Simulation summary

We ran PET-OMat-S (machine-learned potential) on CuGe4SSe4 (space group R3m) and found that its formation energy from the elements is -0.20 eV/atom.

When ordered In0.75Al0.25As0.75Sb0.25 (space group Pm) is calculated with SOGGA, the elastic Debye temperature θ_D is 241.5 K.

We ran LDA on NbNi2 (space group P6/mmm) (remark: without LO-TO splitting) and found that its maximum zone-center phonon frequency (no LO-TO splitting) is 285 cm^-1.

We ran v2-sregTM on ordered GaAs0.5Sb0.5 (space group Cm) and found that its theoretical energy band gap is 0.37 eV. Experiment gives GaAs0.5Sb0.5 (alloy, F-43m) a band gap of 0.81 eV.

When ordered Ba0.75Sr0.25ZnO2 (space group Pm) is calculated with PBEsol, the electron effective mass is 0.32 m0.

When Sc3Ir2Cu (space group Cmmm) is calculated with PBEsol, the electronic density of states near the Fermi level (within about 0.2 eV) is 0.528 states/eV per atom, the G_VRH is 61.59 GPa, the Young's modulus (Voigt–Reuss–Hill average) is 162.4 GPa, the ħω_p (directional average) is 5.017 eV, the bulk resistivity × MFP, directional mean is 11.01 10⁻¹⁶ Ω m² and the Voigt-Reuss-Hill Poisson ratio ν_VRH is 0.318.

We ran r²SCAN on LaCuAl3 (space group I4mm) and found that its atomic volume is 19.6 A^3/atom.

When Mg2Cd3Te5 (space group R3m) (-3% biaxial strain in the (10-10) plane) is calculated with HSE06, the theoretical E_g^dir is 1.937 eV, the strain energy is 11.87 meV atom⁻¹ and the mean in-plane stress σ_∥ (positive = tensile) is -1.831 GPa. In experiments on Cd0.6Mg0.4Te (alloy, F-43m), the band gap is 2.35 eV (film, 5 K).

We ran PBEsol on AlBP2 (space group Pmn21) (+1.5% uniaxial strain along [100]) (remark: without LO-TO splitting) and found that its maximum zone-center phonon frequency (no LO-TO splitting) is 682 cm^-1.

When Rh5Ru (space group P4/mmm) is calculated with PET-OMAD-S (machine-learned potential), the G_VRH is 186.0 GPa, the Young's modulus (Voigt–Reuss–Hill average) is 457.9 GPa, the C11 is 557.8 GPa, the C12 is 118.5 GPa, the C13 is 177.9 GPa and the C33 is 486.7 GPa.

We ran LDA on K2GeH6 (space group Fm-3m) and found that its formation energy from the elements is -0.15 eV/atom.

We ran PBEsol on Ca4Nb2S9 (space group P63/m) and found that its ρ_calc is 2.947 g cm⁻³, its mean nearest-neighbor separation is 2.489 Å, its a is 6.708 Å, its cell length c is 18.35 Å and its mean first-shell distance ⟨R⟩ for the S site is 2.602 Å.